Simulation summary

PdAsP [Cc] by LDA → a-axis lattice constant 6.837 Å, cell length b 5.989 Å, c 5.983 Å, lattice parameter β (conventional cell) 121.3 °
ordered Hf0.5Ti0.5Te2 [P-3m1], Ta_Hf, 1 in 4 by PBE+D3(BJ) → a-axis lattice constant 3.760 Å, c 12.93 Å, average distance from the impurity site to the 6 nearest atoms 2.812 Å, volumetric strain based on volume per atom -1.605 %
YIn2AlO6 [R3], Ce_Y, 14.3% Ce by GGA-PBEsol → a-axis lattice constant 5.430 Å, c 13.87 Å, average distance from the impurity site to the 6 nearest atoms 2.373 Å, volumetric strain based on volume per atom 0.325 %
ordered Mg0.5Zn0.5O [C2], Al_Zn (site 3 of 3), 1 in 9 by GGA-PBEsol → a-axis lattice constant 4.573 Å, cell length b 13.66 Å, c 4.559 Å, average distance from the impurity site to the 4 nearest atoms 1.806 Å, volumetric strain based on volume per atom 0.121 %
Sc4In3N7 [C2/m], S_N (site 3 of 4), 1 in 14 by GGA-PBE → a-axis lattice constant 10.44 Å, cell length b 4.653 Å, c 7.368 Å, average distance from the impurity site to the 6 nearest atoms 2.525 Å, volumetric strain based on volume per atom 4.050 %
Sb6SeTe8 [Cm] by r2SCAN+D3(BJ) → a-axis lattice constant 7.365 Å, cell length b 12.76 Å, c 10.55 Å, lattice parameter β (conventional cell) 103.4 °
TiWSi4 [F222] by LDA → a-axis lattice constant 4.623 Å, cell length b 8.148 Å, c 8.480 Å, density ρ 7.153 g cm⁻³, average distance from each atom to its closest neighbor 2.490 Å, minimum nearest-neighbour distance 2.468 Å
Ga7P4Sb3 [P1], Te_Sb (site 3 of 3), 1 in 6 by GGA-PBE → a-axis lattice constant 4.139 Å, cell length b 7.161 Å, c 12.26 Å, average distance from the impurity site to the 4 nearest atoms 2.748 Å, volumetric strain based on volume per atom 1.335 %
Li2AgP [P6_3/mmc] by GGA-PBE → a-axis lattice constant 4.352 Å, c 7.661 Å, density ρ 4.036 g cm⁻³, average distance from each atom to its closest neighbor 2.522 Å, minimum nearest-neighbour distance 2.513 Å
ordered Ge0.875Si0.125 [R3] by GGA-PBEsol → a-axis lattice constant 9.749 Å, c 5.992 Å
CsBiF4 [R-3m] by GGA-PBEsol → a-axis lattice constant 4.190 Å, c 23.15 Å, density ρ 5.914 g cm⁻³, average distance from each atom to its closest neighbor 2.421 Å, average distance between Cs and its 6 nearest neighbours 2.914 Å
CoNi [Fd-3m] by GGA-PBEsol → a-axis lattice constant 6.921 Å, density ρ 9.428 g cm⁻³, average distance from each atom to its closest neighbor 2.447 Å, minimum nearest-neighbour distance 2.447 Å
ordered Mg0.25Hg0.25Zn0.5Te [P-4m2] by GGA-PBE → a-axis lattice constant 4.503 Å, c 12.83 Å
Li6CuAl [P-6m2], Ag_Li (site 1 of 2), 5.56% Ag by r²SCAN (remark: doubtful) → a-axis lattice constant 5.635 Å, c 4.619 Å
NbAs2 [C2/m] by GGA-PBEsol → a-axis lattice constant 9.338 Å, cell length b 3.363 Å, c 7.772 Å, density ρ 7.583 g cm⁻³, average distance from each atom to its closest neighbor 2.598 Å, lattice parameter β (conventional cell) 119.4 °; vs observed: a = 9.356, b = 3.383, c = 7.797 Å (powder X-ray diffraction, on the paper's own axes), density 7.41 g/cm³ (monoclinic)
ordered TaAs0.5P0.5 [Imm2], Si_P, 1 in 9 by GGA-PBE → a-axis lattice constant 3.394 Å, cell length b 3.418 Å, c 11.57 Å, average distance from the impurity site to the 6 nearest atoms 2.587 Å, volumetric strain based on volume per atom 0.330 %
hexagonal CsCdBr3 by r²SCAN → a-axis lattice constant 7.754 Å, c 6.764 Å, density ρ 4.573 g cm⁻³, average distance from each atom to its closest neighbor 3.009 Å, minimum nearest-neighbour distance 2.792 Å; vs observed: a = 7.675, c = 6.722 Å (X-ray diffraction), density 4.77 g/cm³ (hexagonal)
ordered Ge0.5SiSn0.5C [Cm] by GGA-PBE → a-axis lattice constant 11.49 Å, cell length b 3.483 Å, c 5.095 Å, density ρ 4.859 g cm⁻³, average distance from each atom to its closest neighbor 2.032 Å, lattice parameter β (conventional cell) 114.5 °
HfNbCN [P3m1] by GGA-PBEsol → a-axis lattice constant 3.100 Å, c 5.387 Å
TiTaAl4 [Amm2], Ga substituting for Al (site 3 of 4), 1 in 24 by GGA-PBE → a-axis lattice constant 4.001 Å, cell length b 3.925 Å, c 12.27 Å, average distance from the impurity site to the 12 nearest atoms 2.855 Å, volumetric strain based on volume per atom -0.062 %
ordered Ge0.25Si0.75 [P-3m1] by r²SCAN → a-axis lattice constant 3.868 Å, c 12.77 Å
A15 Ti3Sb, Cd_Sb, 12.5% Cd by GGA-PBE → a-axis lattice constant 5.221 Å, average distance from the impurity site to the 12 nearest atoms 2.939 Å, volumetric strain based on volume per atom 0.067 %
TaTi3Si4 [Pmmm], Zr substituting for Ti (site 2 of 3), 8.33% Zr by r²SCAN → a-axis lattice constant 3.615 Å, cell length b 4.400 Å, c 7.551 Å, average distance from the impurity site to the 12 nearest atoms 2.860 Å, volumetric strain based on volume per atom 1.323 %
thortveitite-type Mg2As2O7 [C2/m] by GGA-PBE → a-axis lattice constant 6.614 Å, cell length b 8.675 Å, c 4.842 Å, density ρ 3.813 g cm⁻³, average distance from each atom to its closest neighbor 1.777 Å, lattice parameter β (conventional cell) 103.3 °; vs observed: a = 6.567, b = 8.524, c = 4.739 Å (X-ray diffraction, on the paper's own axes), density 4.004 g/cm³ (thortveitite type, X-ray density)